| crystal | space group | case | theory | remark | result | observed |
|---|---|---|---|---|---|---|
| rhombohedral CdLaAg2 | No. 166 | - | PET-OMAD-S (machine-learned potential) | - | single-crystal elastic constant C44 21.18 GPa; Hill-averaged Poisson ratio 0.366; longitudinal acoustic velocity (polycrystalline average) 3.147 km s⁻¹; transverse sound velocity v_t of the polycrystalline aggregate 1.448 km s⁻¹; elastic Debye temperature θ_D 169.7 K | - |
| Cs2LaBiS4 | P2/m | - | SevenNet-l3i5 (machine-learned potential) | - | compression modulus 36 GPa | - |
| Mg2NaAlTe4 | I-42m | on the lattice of Mg2AgAlTe4 | r2SCAN | - | average nearest-neighbor distance ⟨d_NN⟩ 2.680 angstrom; mean bond length between the Na site and its 4 nearest neighbours 2.929 angstrom | - |
| rhombohedral Pb3Cd2SeTe4 | No. 166 | - | MACE-MPA-0 (machine-learned potential) | - | G_Hill 15.84 GPa; aggregate Young's modulus Y (VRH) 42.25 GPa; single-crystal elastic constant C11 61.77 GPa; single-crystal elastic constant C12 34.17 GPa; single-crystal elastic constant C13 31.37 GPa; single-crystal elastic constant C33 63.78 GPa | - |
| monoclinic Rb2I2BrCl | No. 8 | - | r2SCAN | without LO-TO splitting | highest Γ-point phonon frequency 184 cm^-1 | - |
| cubic MnCoTe | No. 216 | under uniaxial strain of -3% in the [111] direction | PBEsol+DMFT | - | largest local d moment surviving at long times in the paramagnet 3.675 Bohr magnetons; largest instantaneous d-shell magnetic moment 3.797 Bohr magnetons | - |
| chalcopyrite silver thioaluminate | - | under uniaxial strain of -1% in the [001] direction | PBEsol | - | mean atomic volume 20.6 Å^3/atom | unstrained AgAlS2 (I-42d): volume 20.80 Å³/atom (diffraction) |
| orthorhombic CdPb2S3 | No. 71 | - | PBEsol | - | formation energy -0.54 eV atom⁻¹ | - |